| Crystal | Symmetry | Case | Method | Ionization energy [eV] | lab value |
|---|---|---|---|---|---|
| HfTiS<sub>4</sub> | P2/m | atomically thin sheet, 2 layers thick | DFT-LDA | 6.2 | - |
| 3R-MoS<sub>2</sub> | - | atomically thin sheet, 1L | PBE+D3(BJ) | 5.9 | MoS2 (2H monolayer, P63/mmc): ionisation energy = 6.02 eV (monolayer, UPS) |